DFT results

crystal	space group	system	method	remark	result	experiment
AlB3N2P2	Pmm2, No. 25	-	HSE06 hybrid DFT	-	calculated energy gap 1.08 eV	-
2H-WSe2	-	uniaxially strained by -4.5% along [0001]	PBE+D3(BJ)	-	static dielectric constant ε_0 14.5	unstrained WSe2 (P63/mmc): static permittivity = 9 (along c)
KLiAu2S2	Amm2	+1.6% biaxial strain in the (001) plane	PBE+D3(BJ)	-	calculated minimum direct band gap 2.146 eV	-
HfZrGe2	P4/mmm, No. 123	-	DFT (PBE)	-	C13 36.71 GPa; C33 267.9 GPa; C44 24.25 GPa; ħω_p (directional average) 2.579 eV; ħω_p,ab 2.572 eV; unscreened plasma frequency along c 2.594 eV	-
Sb2InP3	P-6m2, No. 187	-	MACE-MPA-0 (machine-learned potential)	without LO-TO splitting	highest phonon wavenumber at q = 0 (without LO–TO splitting) 222 cm^-1	-
Er3Ni20C6	Fm-3m	-	DFT (PBE)	-	average volume per atom 10.4 Å³/atom	-
Cs2ZrF4Br2	P4/mmm, No. 123	-	SCAN	-	N(E_F) 0.427 states/eV per atom	-
Mo3S4Te2	-	2D slab, uniaxial ε = -0.8% along the shortest lattice translation	DFT (PBEsol)	doubtful	electron affinity 3.44 eV	-
Fe5Co2	Fmmm, No. 69	-	MACE-MPA-0 (machine-learned potential)	-	incompressibility 218 GPa	-
NaLaHf2O6	Amm2, No. 38	-	HSEsol	-	calculated minimum direct band gap 5.436 eV	-
MnTi2SnO6	R3	-1% biaxial strain in the (0001) plane	DFT (PBEsol)	-	unit-cell edge length a 5.300 Å; lattice constant c 13.83 Å; crystallographic density D_x 5.411 g/cc; mean nearest-neighbour (NN) spacing 1.954 Å; shortest Ti nearest-neighbour distance 1.855 Å; distance from Ti to its farthest first-shell neighbor 2.081 Å	-
B20 FeSi	-	-	DFT (PBE)	-	crystallographic density D_x 6.272 g/cc; mean nearest-neighbour (NN) spacing 2.286 Å; unit-cell edge length a 4.463 Å; ⟨d⟩ from the Fe site to its 13 NNs 2.553 Å	density = 6.1 g/cm³ (cubic, 298 K), a = 4.495 Å (cubic B20, X-ray diffraction)
Ti8C5	R-3m, No. 166	(11-20) in-plane biaxial strain of +1%, no out-of-plane cell relaxation	PET-OMat-S (machine-learned potential)	-	E(ε) − E(0) 3.131 meV per atom; direction-averaged in-plane stress σ_ip (positive for tension) 3.958 GPa	-
AlB3N4	Imm2, No. 44	at 1.5 GPa	MACE-MPA-0+D3(BJ) (machine-learned potential)	-	average volume per atom 9.1 Å³/atom	-
gamma-MoC	P-6m2	at 3 GPa	DFT (PBE)	without LO-TO splitting	highest phonon wavenumber at q = 0 (without LO–TO splitting) 600 cm^-1	-
KNi2Hg9	P6/mmm, No. 191	-	DFT (PBEsol)	doubtful: it relaxed to a cell whose proportions differ from the given one's by over 8%	lowest ω_opt(Γ) (< 0 if imaginary) 15.30 cm^-1	-
GaTe	-	2D slab, under an in-plane biaxial strain of +0.8%	DFT (PBE)	doubtful	m_e* 0.29 m_e	-
ZrTiSe4	P2/m, No. 10	biaxial ε_∥ = -1.5%, (100) plane	DFT (PBEsol)	doubtful	DOS within ~0.2 eV of E_F 0.189 states/eV per atom	-
alpha-PbO2	Pbcn	-	DFT (PBEsol)	-	distance from Pb to its farthest first-shell neighbor 2.242 Å	-
Cs2Au2I3Cl3	Fmm2, No. 42	uniaxially strained by -1.2% along [001]	PBE0@PBE	-	calculated minimum direct band gap 2.143 eV	-
RuNi	P4/mmm, No. 123	-	DFT (PBEsol)	-	average volume per atom 11.9 Å³/atom	-
GeSi3	P21/m	at 3 GPa	DFT (PBE)	without LO-TO splitting	highest phonon wavenumber at q = 0 (without LO–TO splitting) 505 cm^-1	Si0.75Ge0.25 (diamond-type random alloy, Fd-3m): highest zone-centre phonon = 502 cm⁻¹ (film, 300 K, Raman scattering)
Sn2Ge3Si3	Cm, No. 8	under uniaxial strain of +2.4% in the [100] direction, other dimensions fixed	DFT (PBEsol)	-	DOS within ~0.4 eV of E_F 0.074 states/eV per atom; E(ε) − E(0) 5.757 meV per atom; σ (uniaxial, tension positive) 3.041 GPa	-
HfV3O8	P-4m2, No. 115	-	DFT-LDA	-	calculated energy gap 0.00 eV	-
Bi3SbSe2Te4	-	2D slab, under an in-plane biaxial strain of -0.75%	DFT (PBEsol)	doubtful	electron affinity 4.71 eV	-
B2 CsBr	-	in the unit cell of CsCl	DFT-LDA	-	calculated minimum direct band gap 4.386 eV	unstrained CsBr (Pm-3m): band gap = 7.3 eV
Hf3V2N5	Immm	-	r2SCAN meta-GGA	-	E_form -1.74 eV per atom	-
ScBi2FeO6	R3, No. 146	biaxial ε_∥ = +1%, (0001) plane	SevenNet-0 (machine-learned potential)	-	average volume per atom 13.6 Å³/atom	-
CoCuAl	P3m1	-	PET-OMat-S (machine-learned potential)	-	incompressibility 133 GPa	-
C7Si5	P3m1, No. 156	-	DFT (PBE)	-	DOS within ~0.4 eV of E_F 0.161 states/eV per atom	-
cubic CdF2	-	-	RPBE	-	calculated minimum direct band gap 3.529 eV	smallest direct gap = 8.4 eV
B2 CsCl	-	biaxial ε_∥ = -1.5%, (111) plane	revPBE	-	calculated energy gap 5.45 eV	unstrained CsCl (Pm-3m): band gap = 8.3 eV